DFT results

Mn13Ge2 [P-1] by PBEsol (remark: the magnetic order is undecided) -> largest atomic moment 1.06 μB, magnetisation 0.03 T, size of the spin polarisation at Fermi level 5 %
NbFe7Co24 [Pm-3m] by r²SCAN -> largest atomic moment 3.00 μB, magnetisation 1.97 T, size of the spin polarisation at Fermi level 56 %, lead of parallel spins over the best other order 57 meV per magnetic atom
YMn2Ge2 [No. 139] by r²SCAN -> largest atomic moment 3.53 μB, magnetisation 0.00 T, size of the spin polarisation at Fermi level 0.00 %, lead of parallel spins over the best other order -53.4 meV per magnetic atom [lab value: YMn2Ge2 (phase not stated): ordered moment = 1.8 μB (for Mn, 80 K, approximate, common to the compound series, neutron diffraction)]
Rb16K7SrRh8Cl48 [No. 8] by r²SCAN (remark: the magnetic order is undecided) -> largest atomic moment 0.72 μB, magnetisation 0.00 T, lead of parallel spins over the best other order 0.0 meV per magnetic atom
KFeO2 [Immm] by r²SCAN+U -> largest atomic moment 3.69 μB, magnetisation 0.00 T, lead of parallel spins over the best other order -176 meV per magnetic atom [lab value: KFeO2 (Pbca): ordered moment = 3.91 μB (for Fe, neutron powder diffraction)]
Sr2InOsO6 [No. 14] by r²SCAN -> largest atomic moment 1.38 μB, magnetisation 0.00 T, lead of parallel spins over the best other order -16 meV per magnetic atom [lab value: ordered moment = 1.77 μB (for Os, by neutron diffraction)]
Sc7Ge2Te2 [No. 44] by r²SCAN+rVV10 -> largest atomic moment 0.40 μB, magnetisation 0.00 T, size of the spin polarisation at Fermi level 0.00 %, lead of parallel spins over the best other order -8 meV per magnetic atom
Hg8Cd3WTe8S4 [No. 8] by r²SCAN+rVV10 (remark: the magnetic order is undecided) -> largest atomic moment 0.31 μB, magnetisation 0.00 T, size of the spin polarisation at Fermi level 0.00 %, lead of parallel spins over the best other order -3 meV per magnetic atom
Ba2IrO4 [No. 139] by r²SCAN+rVV10 (remark: the magnetic order is undecided) -> largest atomic moment 0.24 μB, magnetisation 0.00 T, size of the spin polarisation at Fermi level 0.00 %, lead of parallel spins over the best other order -2 meV per magnetic atom [lab value: ordered moment = 0.34 μB (for Ir, muon spin rotation)]
Y2In [No. 194] by r²SCAN -> largest atomic moment 0.35 μB, magnetisation 0.12 T, size of the spin polarisation at Fermi level 77 %, lead of parallel spins over the best other order 10 meV per magnetic atom
Cs8AgCu16V7Se32 [No. 1] by r²SCAN+rVV10 (remark: the magnetic order is undecided) -> largest atomic moment 0.23 μB, magnetisation 0.01 T, lead of parallel spins over the best other order 0.0 meV per magnetic atom
Y3GeO7 [No. 20] by r²SCAN (remark: the magnetic order is undecided) -> largest atomic moment 0.42 μB, magnetisation 0.08 T, lead of parallel spins over the best other order 0.0 meV per magnetic atom